First-principles data

Calculations on the (11-20) surface plane of Ta<sub>2</sub>BP (R-3m, no. 166) (6.7 Å film) with PBE yield a calculated band gap of 0.00 eV.
With TPSS, we obtain for the (10-10) surface of Na2MgPb (P63/mmc) (8.9 Å film) a calculated band gap of 0.00 eV. As measured, bulk Na2MgPb (P63/mmc) has a band gap of 0 eV (metallic, no gap).
Calculations on the (001) surface of clinopyroxene MgGeO3 (C2/c) (10.2 Å film) with PBE yield an electron affinity of 3.64 eV.
Calculations on a sheet of Zr2N2ClBr (R3m) (2 layers) with HSE06 (remark: doubtful) yield an ionization energy of 7.25 eV.
Calculations on the neutral point defect V<sub>N</sub> (next to 4 Ga) in Ga<sub>2</sub>AlN<sub>3</sub> (I-4m2, no. 119) (30-atom cell) with PBEsol yield a net spin moment of the cell of 0.926 μB and a largest spin moment on one atom of 0.059 μB.
Calculations on the (010) surface plane of CoTe<sub>2</sub> (Pnnm, no. 58) (15.5 Å film) with PET-MAD-S 1.6 (machine-learned potential) yield a surface energy of 0.37 J/m2.
With PBE, we obtain for the (100) surface plane of Si<sub>3</sub>C<sub>2</sub>Ge (I-4m2, no. 119) (8.1 Å film) a work function of 4.58 eV.
With PET-MAD-S 1.6 (machine-learned potential), we obtain for In<sub>2</sub>Ga<sub>3</sub>As<sub>5</sub> (C2, no. 5) an elastic Debye temperature of 284.0 K.
With r2SCAN, we obtain for the neutral point defect Mg<sub>Na</sub> in NaMgBO<sub>3</sub> (C2/c, no. 15) (36-atom cell) a calculated widest gap near the Fermi level of 4.220 eV and a calculated gap between filled and empty levels of 0.000 eV.
With PBE, we obtain for the (010) surface plane of Si<sub>3</sub>GeSn<sub>2</sub> (Cm, no. 8) (6.2 Å film, hydrogen-capped) a distance between the film's outermost nuclei other than H of 4.347 Å and a shortest distance between two atoms other than H of 2.362 Å.
Calculations on the neutral point defect V<sub>Te</sub> in TaNbS<sub>2</sub>Te<sub>2</sub> (P-6m2, no. 187) (24-atom cell, from the pure elements) with PET-MAD-S 1.6 (machine-learned potential) (remark: doubtful: it includes the strain energy of another functional's geometry) yield a formation energy of 1.76 eV.
Calculations on the (110) surface plane of ZrTiCu<sub>2</sub> (P4/mmm, no. 123) (8.9 Å film) with PBE yield a surface energy of 1.61 J/m2.
With r2SCAN, we obtain for Bi substituting for Se (site 2 of 4) in Cd2SSe (Pm) (1 in 8) (remark: doubtful) a net spin moment of the cell of 0.333 μB and a largest spin moment on one atom of 0.076 μB.
Calculations on the neutral point defect Mn<sub>i</sub> in pyrochlore In<sub>2</sub>Mn<sub>2</sub>O<sub>7</sub> (44-atom cell, from the pure elements) with PBE yield a formation energy of 2.35 eV.
With PBEsol, we obtain for CaZn<sub>2</sub>Cu<sub>3</sub> (Cmmm, no. 65) a density of states within about 0.4 eV of the Fermi level of 0.435 states/eV per atom.
Calculations on Ga3PAsSb (P3m1) with r²SCAN+D3(BJ) (remark: doubtful: it includes the strain energy of another functional's geometry) yield a formation energy of -0.33 eV/atom.